DFT results

orthorhombic HgO, biaxially strained by +1% in the (001) plane by rVV10 -> cell volume per atom 17 Å3/atom; vs measured: unstrained HgO (Pnma): volume 16.07 Å³/atom (diffraction)
InAl4P5 (Imm2) by r2SCAN (remark: doubtful) -> effective mass of electrons 0.34 m₀
Sb2Se2Te (R3m), -2% uniaxial strain along [0001] by LDA -> strain energy Es 1.478 meV per atom, uniaxial stress (+ tensile, − compressive) -0.889 GPa
Heusler-type Mn3Si, uniaxial strain ∥ [001]: -2.4% by PBEsol (remark: doubtful) -> net magnetic moment μ 0.3 μ_B/atom
RhIrCa (No. 74) by HSE06 -> cell volume per atom 18 Å3/atom
RuTiLiSb (No. 216) by AM05 -> calculated lowest direct band-gap energy E_dir 1.482 eV
BiCaAsO6 (No. 149), biaxially strained by -1% in the (11-20) plane by HSE06 -> calculated band gap 3.3 eV
MgYZn2Ga (I-4m2) by HSE06 -> cell volume per atom 20 Å3/atom
B4N2PAs (R3m), +2.4% uniaxial strain along [11-20], other dimensions held by PBEsol -> lowest q = 0 optical phonon frequency ν_opt (minus sign if imaginary) 151.3 1/cm
ZnCaGe (No. 216) by r2SCAN -> density of states N(E) averaged over approximately EF ± 0.2 eV 0.079 states/eV per atom
Sc2LaN (No. 166) by r2SCAN -> basal-plane ρλ 7.428 10⁻¹⁶ Ω m², c-axis resistivity scaling figure of merit (ρ0λ) 26.78 10⁻¹⁶ Ω m²
SnGe (No. 186), uniaxial strain ∥ [0001]: -1% by PBEsol -> cell volume per atom 28 Å3/atom
AlCu2La (No. 166) by vdW-DF2 (remark: without LO-TO splitting) -> highest optical phonon frequency at Γ 283 1/cm
γ-PbCsI3, uniaxial strain ∥ [100]: -2.4% by PBEsol -> calculated band gap 2.4 eV
FeLaRa2O6 (No. 225) by r2SCAN (remark: not the ground state) -> effective mass of electrons 1.10 m₀
Ti2YN3 (No. 139) by HSE06 -> bulk modulus 225 GPa
SnCuAsSb (No. 160) by PBEsol -> E_form 0.1 eV per atom
CdLiPTe4 (No. 82), uniaxial ε_[110] = -2.4%, ε⊥ = 0 by LDA -> strain energy Es 1.669 meV per atom, uniaxial stress (+ tensile, − compressive) -0.699 GPa
InSc2CuN (No. 123) by N12 -> E_form -0.6 eV per atom
AuPdBa2P2 (No. 187) by rev-vdW-DF2 -> cell volume per atom 25 Å3/atom
TlSr2IO6 (No. 146) by PBEsol -> E_form -1.6 eV per atom
PtTa (No. 129), biaxially strained by +3% in the (100) plane by r2SCAN (remark: without LO-TO splitting) -> highest optical phonon frequency at Γ 180 1/cm
MgLuPO (No. 166) by PBEsol -> static dielectric constant κ 16
CuNiTe (No. 216), at a pressure of 15 GPa by HSE06 -> density of states N(E) averaged over approximately EF ± 0.2 eV 0.335 states/eV per atom, mean Fermi speed 9.057 10⁵ m/s
Mo2Zr2CN (No. 10) by SG4 -> density of states N(E) averaged over approximately EF ± 0.2 eV 0.437 states/eV per atom
Rh2MgCa2 (No. 71) by HSE06 -> lowest q = 0 optical phonon frequency ν_opt (minus sign if imaginary) 88.28 1/cm
Cu3AsSe3S (No. 160), at a pressure of 4 GPa by HSE06 -> calculated band gap 0.0 eV
GaHf2C (No. 194) by HSE06 -> density of states N(E) averaged over approximately EF ± 0.2 eV 0.214 states/eV per atom, G_Hill 115.8 GPa, Hill-averaged Young's modulus 275.9 GPa, elastic modulus C11 323.5 GPa, elastic modulus C12 68.74 GPa, elastic modulus C13 70.89 GPa
Ni3Nb (No. 221) by MS2 -> net magnetic moment μ 0.2 μ_B/atom
LiRb5SOTe (No. 99) by MN12-SX -> calculated lowest direct band-gap energy E_dir 1.318 eV
Cu2ZnSiS4 (Pc), +1.5% biaxial strain in the (001) plane, other dimensions held by PBEsol -> strain energy Es 5.134 meV per atom, mean biaxial stress (tension positive) 3.021 GPa
Al4Ni3Ag (No. 65) by PBEsol -> lowest q = 0 optical phonon frequency ν_opt (minus sign if imaginary) 91.19 1/cm, λep 0.311, mean free path le of conduction electrons at 300 K 12.55 nm